Calculated properties

α-GeTe in R3m | HSE06 hybrid DFT | calculated energy gap: 0.8 eV [measured: band gap = 0.6 eV (distorted rock salt)]
K2Cr5O10 in C2/m | r2SCAN+U | largest site-resolved magnetic moment: 2.27 μ_B | magnetization: 0.73 T | magnitude of the spin polarisation of the Fermi-level density of states: 100 % | E(lowest non-FM order) − E(FM): 11.4 meV per magnetic atom
Sr2Ca5N10 in C2/m | r2SCAN meta-GGA | cell volume per atom: 15 Å3/atom
AgCd₂Se₄Tl in Cm | r2SCAN+rVV10 | magnetic moment: 0.0 μB per atom
I₂Pt in C2/m | r2SCAN+rVV10 | calculated energy gap: 0.6 eV
LaO₂Rb in P6₃/mmc | DFT (PBE) | magnetic moment: 0.0 μB per atom
Cs3Au3SbAs in P21/m | r2SCAN+rVV10 | E_f: -0.6 eV atom⁻¹
CsORb in P4/nmm | r2SCAN+rVV10 | calculated E_g^dir: 1.82 eV